Cd1 Co2 Si1 (110) (space group P4/mmm), 7.9 Å thin film by DFT-PBE -> electronic density of states near the Fermi level (within about 0.2 eV) 1.166 states/eV per atom
W3MoSi8 (space group P2/m) by AM05 -> electronic density of states near the Fermi level (within about 0.4 eV) 0.120 states/eV per atom
Ag1 Ba2 Sb1 (space group Fm-3m), Si atom occupying a Sb lattice site, 1/8 substitution by DFT-PBEsol (remark: doubtful) -> ΔE_sub 1.8 eV
Au1 Ni1 Sn2 (11-20) (space group P-3m1), 6.3 Å thin film by DFT-PBE -> mean NN distance 2.604 Å, film thickness (nucleus to nucleus) 4.149 Å, minimum atomic pair distance r_min 2.556 Å
V2WC3 (space group P-62c), (10-10) surface, 8.5 Å film by DFT-r2SCAN -> E_vac − EF 4.1 eV
Nb1 O4 Y1 (space group P21) by MACE-MPA-0 (machine-learned potential) -> VRH shear modulus G 63.26 GPa, modulus of elasticity (Hill average) 163.1 GPa
Ge3 Hf1 O16 Si2 Sn2 (space group Pmm2) by DFT-PBE -> average electron effective mass 0.27 m₀
baddeleyite (ZrO2), (001) face, 7.8 Å thin film by DFT-r2SCAN -> surface energy σ 1.5 J/m^2; vs experiment: ZrO2 (monoclinic, P21/c): mean surface energy = 3.4 J/m² (surface enthalpy, anhydrous surface, averaged over facets, calorimetry on nanoparticles)
Ge2 S3 Sc2 Se2 (space group P3m1) by rVV10 -> harmonic average of the effective mass of holes over crystal directions 0.733 m₀, ω_max(Γ) of the simulation cell 312.8 cm^-1
ordered Al0.75Ga0.25N (space group Pm-3m) by DFT-PBE (remark: doubtful: it includes the strain energy of another functional's geometry) -> ΔE_mix vs. Fm-3m AlN and Fm-3m GaN 30.49 meV atom⁻¹
C2 Ti1 V1 (space group R-3m), neutral vanadium monovacancy, cell size N_atoms = 28 by DFT-PBE -> average nearest-neighbor outward relaxation at the defect site 0.051 Å, maximum host-atom displacement 0.068 Å
Mo1 Se1 Te1 (space group P-3m1) by PBE+D3(BJ) -> average electron effective mass 0.55 m₀
Mg1 O3 Zn2 (space group P21), La atom occupying a Mg lattice site, 1/4 substitution by SCAN -> theoretical widest band gap in the vicinity of the Fermi level 1.596 eV, theoretical E_LUMO − E_HOMO 0.000 eV; vs experiment: Mg1 O3 Zn2 (alloy, P63mc): band gap = 3.99 eV (film, optical transmission)
KNaZn2F6 (space group Fm-3m) by vdW-DF-C09 (remark: doubtful) -> harmonic average of the effective mass of holes over crystal directions 1.095 m₀
Ge2 N2 O1 (010) (space group Cmc21), 11.7 Å thin film by DFT-PBE -> mean NN distance 1.804 Å, film thickness (nucleus to nucleus) 10.34 Å, minimum atomic pair distance r_min 1.750 Å
Al2 Ga1 In3 N6 (space group Cm), C atom occupying a N lattice site (site 4 of 4), 1/24 substitution by DFT-r2SCAN (remark: doubtful: it includes the strain energy of another functional's geometry) -> ΔE_sub 3.8 eV
monoclinic HfO2 (010), 7.8 Å thin film by HSE06@PBE -> theoretical band gap Eg 3.4 eV; vs experiment: bulk HfO2 (monoclinic, P21/c): band gap = 5.7 eV
diamond-cubic Ge (space group Fd-3m), neutral vacancy, 32 atoms per supercell, pure elements as reference by GFN1-xTB (tight binding) -> formation energy 1.1 eV; vs experiment: Ge (Fd-3m): vacancy formation energy = 2 eV (quenching)
Co1 Ni1 Si2 Ti2 (space group Pmn21), neutral Si monovacancy (next to 1 Co, 3 Ni and 5 Ti), cell size N_atoms = 24 by DFT-PBEsol (remark: doubtful: the average over energy may be far from the value at the Fermi level itself, and can even change the other way) -> electronic density of states near the Fermi level (within about 0.4 eV) 0.817 states/eV per atom
W3MoS4Se4 (space group Pmm2), neutral W vacancy (site 1 of 3), 24-atom cell by rev-vdW-DF2 (remark: doubtful: the moment doesn't fit the electron count, so bands are partly filled on this k-mesh) -> theoretical E_LUMO − E_HOMO 0.000 eV
Ga1 In1 N4 Sc2 (space group P1) by DFT-PBE -> average volume per atom 14 Å³/atom
quartz-type GeO2 (0001), 5.8 Å thin film by PBE0@PBE -> CBM depth below vacuum 5.4 eV
ordered Ga0.75Al0.25N (space group P-43m), neutral antisite Ga on the Al sublattice, 32 atoms per supercell, pure elements as reference by PET-OMat-S (machine-learned potential) -> formation energy 1.9 eV
petříčekite (CuSe2), neutral Se self-interstitial, cell size N_atoms = 24 by DFT-PBEsol -> electronic density of states near the Fermi level (within about 0.4 eV) 0.447 states/eV per atom